First-principles data

Crystal & Space group & Case & Theory & Remark & Result & experiment \\
\hline
tetragonal SnNiRhLaSb & P4/nmm & biaxial ε_∥ = -3%, (100) plane & BEEF-vdW & - & V/N 20.6 Å3/atom & - \\
Ga2InTeSe2 & - & nanosheet & WC & - & electron band mass 0.16 m_e & - \\
TiV2Mo & Immm & on the lattice of TiV2Cr & r2SCAN meta-GGA & - & bulk modulus B 237 GPa & - \\
Ba2TaGeO6 & P4/mmm & - & r2SCAN meta-GGA & - & V/N 13.6 Å3/atom & - \\
cubic perovskite MoBaO3 & - & - & HSE12 & - & bulk modulus B 209 GPa & - \\
hexagonal BiF3 & P63/mmc & - & HSE06 hybrid DFT & - & V/N 13.0 Å3/atom & BiF3 (Fm-3m): volume = 12.10 Å³/atom (295 K, diffraction) \\
MAX-phase GaNb2C & - & uniaxial strain ∥ [0001]: -1% & HISS+SOC & - & V/N 14.1 Å3/atom & - \\
PbGe3O8 & C2/m & -1.6% uniaxial strain along [010] & r2SCAN meta-GGA & - & electron band mass 0.21 m_e & - \\
Mo2S2SeTe & - & sheet & HSE12s & doubtful & ionization potential (IP) 6.08 eV & - \\
rhombohedral ZnCoSr3O6 & R-3c & ferromagnetic (0001) sheets with alternating magnetization & r2SCAN meta-GGA & - & V/N 12.9 Å3/atom & ZnCoSr3O6 (R-3c): volume = 13.04 Å³/atom (295 K, diffraction) \\
Ca2Sn4Se3S3 & P2/m & - & DFT (PBEsol) & - & Voigt–Reuss–Hill shear modulus 31.79 GPa; Young's modulus (Voigt–Reuss–Hill average) 80.52 GPa; Poisson's ratio (Voigt–Reuss–Hill average) 0.266; longitudinal wave velocity of the polycrystalline aggregate 4.514 km/s; transverse acoustic velocity v_T in polycrystalline form 2.547 km/s & - \\
VTi2Pt2S10 & P-3m1 & on the lattice of VSn2Pt2S10 & rev-vdW-DF2 & - & magnetic moment 0.07 μB/atom & - \\
tetragonal ZrBi2Cu2O4Se2 & I4/mmm & - & rev-vdW-DF2 & - & V/N 15.5 Å3/atom & - \\
C4H4O2 & P21 & - & HLE17 & doubtful & hole effective mass (harmonic mean over directions) 3.591 m_e & - \\
orthorhombic Pt2NiCo21 & Immm & under 3 GPa pressure & DFT (PBEsol) & - & density of states within about 0.4 eV of the Fermi energy 1.135 states/eV per atom; spin polarization near E_F -59.14 %; highest spin moment of any atom 1.738 μ_B & - \\
orthorhombic Sn3GeO8 & Immm & - & HSE06 hybrid DFT & - & V/N 11.4 Å3/atom & - \\